We ran GFN1-xTB (tight binding) on wurtzite InAs (space group P63mc) (+2.4% biaxial strain in the (11-20) plane, other dimensions held) and found that its minimum optical phonon frequency ω_min at the Γ point (imaginary modes negative) is 26.89 cm⁻¹. We ran PET-OMAD-S (machine-learned potential) on NaLiSiH6 (space group No. 216) (uniaxial ε_[111] = +1%, ε_⊥ = 0) and found that its minimum optical phonon frequency ω_min at the Γ point (imaginary modes negative) is -149.5 cm⁻¹. We ran RPBE on TaVO4 (space group No. 14) and found that its minimum optical phonon frequency ω_min at the Γ point (imaginary modes negative) is -39.48 cm⁻¹. As measured, Si3N4 (amorphous) has an electronic permittivity of 3.8. As measured, Si3N4 (phase not stated) has a refractive index of 2 (at 500 nm). We ran DFT-PBE on gamma-Si3N4 (space group No. 227) and found that its minimum optical phonon frequency ω_min at the Γ point (imaginary modes negative) is 304.8 cm⁻¹, its ⟨ε_∞⟩ is 5.296, its n_avg (long-wavelength limit, mean over directions) is 2.301 and its optical anisotropy Δn (n_e − n_o) is 0.000. When LaMg2Al3 (space group No. 191) is calculated with MACE-MPA-0 (machine-learned potential), the minimum optical phonon frequency ω_min at the Γ point (imaginary modes negative) is 83.26 cm⁻¹. When CdHgSTe (space group No. 156) is calculated with SevenNet-0+D3(BJ) (machine-learned potential), the minimum optical phonon frequency ω_min at the Γ point (imaginary modes negative) is 22.39 cm⁻¹. When ordered GeS0.5Se0.5 (space group No. 38) is calculated with rev-vdW-DF2, the minimum optical phonon frequency ω_min at the Γ point (imaginary modes negative) is -123.2 cm⁻¹. When HfTaN2 (space group No. 187) (at 4 GPa) is calculated with DFT-PBEsol, the minimum optical phonon frequency ω_min at the Γ point (imaginary modes negative) is 121.7 cm⁻¹. Experiment gives SiC (15-layer polytype, R3m) a size of the birefringence of 0.0474 (doped, at 584 nm, interference fringes in a prism). Experiment gives unstrained SiC (15R, R3m) an electronic permittivity of 6.52 (in the basal plane, 300 K) and a refractive index of 2.672 (at 671 nm, along c). When 15R-SiC (+0.5% (0001) biaxial strain) is calculated with DFT-PBEsol, the minimum optical phonon frequency ω_min at the Γ point (imaginary modes negative) is 161.5 cm⁻¹, the ⟨ε_∞⟩ is 7.207, the n_avg (long-wavelength limit, mean over directions) is 2.685 and the optical anisotropy Δn (n_e − n_o) is 0.043. We ran MACE-MPA-0 (machine-learned potential) on Ag2CuSn3 (space group No. 194) and found that its minimum optical phonon frequency ω_min at the Γ point (imaginary modes negative) is 31.04 cm⁻¹. When ordered K0.5Li0.5Te (space group No. 194) is calculated with PBE+D4, the minimum optical phonon frequency ω_min at the Γ point (imaginary modes negative) is -44.39 cm⁻¹. When HfSiO4 (space group F-43m) (+1% biaxial strain in the (001) plane) is calculated with SevenNet-l3i5 (machine-learned potential), the minimum optical phonon frequency ω_min at the Γ point (imaginary modes negative) is 51.79 cm⁻¹. When VMoN2 (space group No. 25) is calculated with MACE-MPA-0 (machine-learned potential), the minimum optical phonon frequency ω_min at the Γ point (imaginary modes negative) is 170.2 cm⁻¹. We ran PET-OMAD-S (machine-learned potential) on B13C2 (space group R-3m) and found that its minimum optical phonon frequency ω_min at the Γ point (imaginary modes negative) is 362.5 cm⁻¹. We ran DFT-PBE on a 2D sheet of GaCl3 and found that its minimum optical phonon frequency ω_min at the Γ point (imaginary modes negative) is 93.37 cm⁻¹. When Al2SbAs (space group P3m1) (on the lattice of Ga2SbAs) is calculated with PET-OMat-S (machine-learned potential), the minimum optical phonon frequency ω_min at the Γ point (imaginary modes negative) is 59.43 cm⁻¹. When NbRu2Ti (space group No. 225) is calculated with PET-MAD-S 1.6 (machine-learned potential), the minimum optical phonon frequency ω_min at the Γ point (imaginary modes negative) is 188.9 cm⁻¹. We ran MACE-MPA-0 (machine-learned potential) on ordered Hf0.5Ti0.5B2 (space group No. 191) (uniaxial ε_[0001] = +3.6%, ε_⊥ = 0) and found that its minimum optical phonon frequency ω_min at the Γ point (imaginary modes negative) is 179.5 cm⁻¹. When PbTi2SnO6 (space group No. 123) is calculated with SevenNet-l3i5 (machine-learned potential), the minimum optical phonon frequency ω_min at the Γ point (imaginary modes negative) is -198.8 cm⁻¹. We ran PET-OMat-S (machine-learned potential) on CoCu4 (space group No. 166) and found that its minimum optical phonon frequency ω_min at the Γ point (imaginary modes negative) is 67.88 cm⁻¹. When MgAg3 (space group No. 65) is calculated with PET-OMAD-S (machine-learned potential), the minimum optical phonon frequency ω_min at the Γ point (imaginary modes negative) is 58.41 cm⁻¹. When ordered GeS0.2Te0.8 (space group No. 139) is calculated with PET-MAD-S 1.6 (machine-learned potential), the minimum optical phonon frequency ω_min at the Γ point (imaginary modes negative) is -154.1 cm⁻¹. We ran DFT-PBEsol on wurtzite CdS (space group P63mc) and found that its minimum optical phonon frequency ω_min at the Γ point (imaginary modes negative) is 41.83 cm⁻¹. When SnHfSi2S8 (space group No. 47) is calculated with SevenNet-0 (machine-learned potential), the minimum optical phonon frequency ω_min at the Γ point (imaginary modes negative) is -251.0 cm⁻¹.